Calculated properties

* hexagonal ZrCdCu [P-6m2]: PBEsol density of states within about 0.2 eV of the Fermi energy 0.552 states/eV per atom, average band velocity magnitude at EF 4.357 10⁵ m/s, Voigt–Reuss–Hill shear modulus 45.27 GPa, Hill-averaged Young's modulus 119.8 GPa, elastic constant C11 205.4 GPa, elastic constant C12 86.99 GPa
* tetragonal yttrium nickel borocarbide (YNi2B2C) [I4/mmm], +2.4% equibiaxial strain in (100), other strain components zero: r2SCAN density of states within about 0.2 eV of the Fermi energy 0.533 states/eV per atom, free-carrier plasma energy averaged over all directions 4.603 eV, direction-averaged resistivity scaling figure of merit (ρ0λ) 10.03 10⁻¹⁶ Ω m², E(ε) − E(0) 15.53 meV atom⁻¹, average in-plane stress (tensile positive) 9.182 GPa; vs expt.: unstrained YNi2B2C (I4/mmm): plasma energy 4.25 eV (reflectance and EELS)
* hexagonal ScHf2B6 [P6/mmm]: HSE06 density of states within about 0.2 eV of the Fermi energy 0.135 states/eV per atom
* W2VSi2Ge [Cmmm]: PBEsol density of states within about 0.2 eV of the Fermi energy 0.671 states/eV per atom, free-carrier plasma energy averaged over all directions 6.467 eV, direction-averaged resistivity scaling figure of merit (ρ0λ) 7.376 10⁻¹⁶ Ω m²